First-principles data

[r2SCAN+rVV10] Li3TaS4 (I-42m): magnetic moment per atom = 0.0 μB/atom
[r2SCAN] TaN (tantalum mononitride) (P6_3/mmc): ΔE_f = -1.1 eV/atom; vs experimental value: TaN (phase not stated): formation enthalpy -58.2 kcal/mol, or -1.26 eV/atom (298 K)
[r2SCAN+rVV10, from the optical spectrum] InTi2Si2N5 (R-3m): Drude plasma energy ħω_p = 5.35 eV
[r2SCAN] TlPdTe (P2_13): magnetic moment per atom = 0.0 μB/atom
[r2SCAN] KAg2As (Pmmn): mean atomic volume = 26 A^3/atom
[r2SCAN] ordered Cs0.5Rb0.5BH4 (R-3m): density = 2.27 g/cc, decomposition energy ΔE_d (compound minus competing phases) = 2 meV per atom, crystal binding energy relative to isolated atoms = 3.16 eV/atom
[r2SCAN+rVV10] BiSbIBr (C2/m): effective mass of electrons = 0.26 m_e
[r2SCAN] Cs2BrClF2 (I4mm): mean atomic volume = 30 A^3/atom
[r2SCAN+rVV10] YGaI (P-3m1): density = 5.52 g/cc, decomposition energy ΔE_d (compound minus competing phases) = -72 meV per atom, crystal binding energy relative to isolated atoms = 4.17 eV/atom, DOS at E_F = 0.21 per eV per atom
[r2SCAN+rVV10] LiRaCl3 (Pm-3m): magnetic moment per atom = 0.0 μB/atom
[r2SCAN] NaTmPb2 (I4/mmm): ΔE_f = -0.4 eV/atom
[r2SCAN, averaged at 300 K] PbCdI4 (P2/m): avg. m_h* = 1.17 m_e
[HSE06] MgBe4S5 (C2): calculated E_g^dir = 4.12 eV
[HSE06] MgCdSn2P4 (I-4): calculated band gap = 1.7 eV
[r2SCAN] CsP5 (Imm2): ΔE_f = -0.3 eV/atom
[a calculation of effective masses (r2SCAN on HSE06's structure, without spin-orbit coupling)] CaThN2 (R-3m): avg. m_h* = 2.05 m_e, electron effective mass for density of states calculations = 1.23 m_e, m*_e along the lightest axis = 0.44 m_e, m*_e along the heaviest axis = 0.52 m_e, energy of the next band above the CBM at the same k-point, relative to the CBM = 2.94 eV, valence-band DOS effective mass = 8.68 m_e
[r2SCAN, static, by perturbation theory] RbNH2SO3 (Cm): static powder d_eff = 0.70 pm/V, static SHG d_max (parallel polarizations) = 1.17 pm/V
[r2SCAN] SrCu2Si2P2 (Immm): maximum phonon frequency ω_max at the Gamma point (no NAC) = 478 cm-1, minimum optical vibrational frequency = 46 cm-1, in-phase vibration frequency of Sr and its periodic replicas = 92 cm-1
[r2SCAN] SnTaS2 (P6_3/mmc): mean atomic volume = 21 A^3/atom; vs experimental value: volume 20.49 Å³/atom (diffraction)
[HSE06] La3BS6 (Cmc21): calculated E_g^dir = 2.75 eV
[r2SCAN] Sr2BeO3 (Cmce): largest principal effective mass of holes = 6.97 m_e, separation ΔE between the top valence band and the next lower band at the hole band edge = 0.12 eV, minimum energy separation to the next conduction band for states near the CBM = 0.18 eV, minimum splitting between the top two valence bands near the VBM = 0.00 eV, energy of the lowest opposite-spin conduction state above the conduction band minimum = 0.00 eV, depth of the highest opposite-spin valence state below the valence band maximum = 0.00 eV
[r2SCAN, from the Fermi surface] Ti2Nb3S2 (I4/mmm): average Drude plasma frequency = 4.28 eV
[PBEsol] Na3Mg (Pm-3m): Allen–Dynes logarithmic average frequency = 11.3 meV, λ × mean-squared phonon energy = 52 meV²
[r2SCAN] Li5MgAlSn (R3m), non-spin-polarized: density = 2.33 g/cc, crystal binding energy relative to isolated atoms = 2.30 eV/atom, DOS at E_F = 0.301 per eV per atom